According to r²SCAN+U, MnB2O4 (space group Pbcn, no. 60) has a net spin moment of 0.00 μB per atom. According to r²SCAN, ScVNi2Sb2 (space group I-42d, no. 122) has a max. atomic moment of 1.99 μB, a J_s of 0.22 T, an unsigned degree of spin polarisation at E_F of 100 % and a magnetic energy difference ΔE = E_other − E_FM (lowest-energy other order) of 37.2 meV per magnetic atom. At the r²SCAN+rVV10 level, GaO (space group P63/mmc, no. 194) shows a G-modulus of 51 GPa and a modulus of elasticity of 129 GPa. According to an optimally tuned hybrid (PBE-based, with a spin-orbit correction), NaLiGeF6 (space group R3, no. 146) has an offset of the lowest direct gap above the band gap, calculated with the optimally tuned hybrid of 0.04 eV. At the G0W0 from r²SCAN level, Li2Si2O5 (space group Ccc2) shows a calculated difference between the direct and fundamental G0W0 band gaps without excitonic effects of 0.12 eV. At the r²SCAN level, PdHg2Pb2 (space group P4/mnc) shows a formation energy of -0.04 eV atom⁻¹. At the HSE level, K2Li2GeS4 (space group P2/c) shows a net spin moment of 0.00 μB per atom. At the r²SCAN+rVV10 level, PaCoGeH2 (space group P-6m2, no. 187) shows a mass per unit volume of 10.57 g/cm³, an energy relative to competing phases of -50 meV atom⁻¹, an energy of cohesion of 4.61 eV atom⁻¹ and a density of states at the Fermi energy of 0.22 per eV per atom. According to r²SCAN+rVV10, PdSe2Cl6 (space group P-1, no. 2) has a magnitude of the lattice energy of 160.0 kJ/mol. At the HSE level, Te7Br2 (space group C2/m, no. 12) shows a calculated energy band gap of 0.00 eV. At the HSE level, LiBO2 (space group Pna21) shows an ε_inf of 2.76, a lowest zone-centre optical mode frequency of 254 cm^-1 and a maximum phonon frequency ω_max at Γ (with NAC) of 1245 cm^-1. At the r²SCAN level, spinel Co2GeO4 shows a mass per unit volume of 5.88 g/cm³ and an energy of cohesion of 4.96 eV atom⁻¹. According to r²SCAN, K2CaSnO4 (space group I-4, no. 82) has a V/N of 19.0 Å3/atom. At the r²SCAN level, MnO(OH)·H2O (space group P21, no. 4) shows a mass per unit volume of 3.29 g/cm³, an energy relative to competing phases of 33 meV atom⁻¹ and an energy of cohesion of 4.07 eV atom⁻¹. According to GGA-PBE, perovskite SrFeO3 has a net spin moment of 0.69 μB per atom. Measurements on it find a saturation moment per atom of 0.7 μB (in a saturating field, 4 K, pulsed-field magnetization along [111]). According to r²SCAN, Z-phase CrNbN has a bulk modulus K of 227 GPa. At the HSE level, Li4H(NH2)3 (space group P1) shows a formation energy of -0.51 eV atom⁻¹. According to r²SCAN, LiAlSiI4Br4 (space group P213, no. 198) has a net spin moment of 0.00 μB per atom. At the r²SCAN+rVV10 level, SrAg2Ta2O7 (space group I4/mmm, no. 139) shows a mass per unit volume of 7.83 g/cm³, an energy relative to competing phases of 60 meV atom⁻¹ and an energy of cohesion of 6.23 eV atom⁻¹. At the r²SCAN+rVV10 level, Cs2AuICl6 (space group C2/m, no. 12) shows a bulk modulus K of 13 GPa. At the r²SCAN level, KFeCoP2 (space group I-4m2, no. 119) shows a net spin moment of 0.00 μB per atom. According to HSEsol, NaSc2InSe4 (space group C2/m, no. 12) has a calculated smallest valence-to-conduction band separation at the same k-point of 1.56 eV and a mass per unit volume of 4.76 g/cm³. At the r²SCAN+U level, K2MnPdCl6 (space group P21/c, no. 14) shows a V/N of 24.4 Å3/atom. According to r²SCAN+U, Li4CoO3(O2) (space group C2/m) has a calculated smallest valence-to-conduction band separation at the same k-point of 0.76 eV. At the GGA-PBE level, LiIrAl2 (space group Fm-3m) shows a net spin moment of 0.00 μB per atom. At the G0W0 with spin-orbit coupling level, NaTlO2 (space group R-3m, no. 166) shows a calculated energy band gap of 1.97 eV. At the GGA-PBE level, Sc3AlN (space group Pm-3m) shows a formation energy of -1.08 eV atom⁻¹. At the r²SCAN level, Hf2Ti3S2 (space group C2/m) shows a formation energy of -0.97 eV atom⁻¹. According to r²SCAN, UAuSb2 (space group P4/nmm) (remark: the magnetic order is undecided) has a net spin moment of 0.66 μB per atom. As measured, it has a saturation moment per atom of 0.2 μB (1.9 K, spontaneous magnetization). At the r²SCAN+D4 level, HfH2(BH4) (space group Pban) shows a formation energy of -0.22 eV atom⁻¹. At the HSE level, Cs2WO4 (space group C2/m, no. 12) shows a calculated energy band gap of 6.21 eV. At the r²SCAN+U level, CuCoO3 (space group R-3, no. 148) shows a formation energy of -0.92 eV atom⁻¹.